DFT results

compound  space group  system  functional  result  measured
Ba2 Mn1 S3  Pnma  on the lattice of Ba2ZnS3  r2SCAN+rVV10  hole effective mass m_h* harmonically averaged over directions 0.796 m₀; maximum atom-resolved spin moment 4.060 μ_B  unstrained Ba2 Mn1 S3 (orthorhombic Pnma): ordered moment = 3.38 μB (single crystal, for Mn, 4 K, single-crystal neutron diffraction)
C2N2Se  Pbca  on the lattice of C2N2S  r2SCAN+D3(BJ)  hole effective mass m_h* harmonically averaged over directions 1.759 m₀  -